Crystal, Symmetry, Case, Theory, Remark, Result, experiment
K2Se, Fm-3m, lattice parameters set to K2S values, LDA, -, ε(0) 5, -
Zr2SrBaTe6, P-6m2, -, GGA-PBE, -, volume per atom 34 A^3/atom, -
PtS2, -, free-standing 2D crystal, optB88-vdW, -, electron affinity 4.7 eV, -
KH2PO3Te, Cm, -, GGA-PBEsol, -, arithmetic mean of the Voigt and Reuss shear moduli 13.37 GPa; modulus of elasticity (Hill average) 32.69 GPa; Poisson's ratio (Hill) 0.223; polycrystalline longitudinal sound velocity 3.443 km s⁻¹; transverse elastic wave velocity in the polycrystal 2.056 km s⁻¹, -
BP, P-6m2, -, GFN1-xTB (tight binding), -, volume per atom 16 A^3/atom, BP (F-43m): volume = 11.77 Å³/atom (diffraction)
Ta4WTi2C7, Cm, -, LDA, doubtful: it includes the strain energy of another functional's geometry, ΔE_f -0.7 eV/atom, -
MoHfP2, Imm2, -2.4% uniaxial deformation along [001], SevenNet-0 (machine-learned potential), doubtful: it relaxed to a cell whose proportions differ from the given one's by over 8%, strain-induced change in total energy 3.748 meV per atom; uniaxial normal stress (compression negative) -3.073 GPa, -
NbVN2, Pmm2, +1.5% biaxial strain in the (001) plane, GGA-PBEsol, -, lattice constant a 2.791 angstrom; length of lattice vector b 2.881 angstrom; lattice constant c 4.854 angstrom; ρ 7.313 g/cm3; nearest-neighbor distance averaged over all atoms 2.128 angstrom; shortest bond length from N to its first coordination sphere 2.098 angstrom, -
Fe3Mn, Pmm2, (010)-plane biaxial strain: -1.6%, r²SCAN, -, volume per atom 10 A^3/atom, -
HfGeN2, P4/mmm, -, PET-MAD-S 1.6 (machine-learned potential), -, arithmetic mean of the Voigt and Reuss shear moduli 111.1 GPa; modulus of elasticity (Hill average) 284.5 GPa; c11 383.8 GPa; c12 146.3 GPa; c13 114.3 GPa; c33 423.2 GPa, -
Zr2InRbO6, I-42m, external pressure of 2 GPa, revPBE, -, wavenumber of the lowest-lying optical phonon at the Brillouin zone centre (negative if imaginary) -139.4 1/cm, -
MoWO6, P4cc, (110)-plane biaxial strain: +1%, PET-OMat-S (machine-learned potential), -, strain-induced change in total energy 2.191 meV per atom; mean in-plane stress (negative in compression) 2.111 GPa, -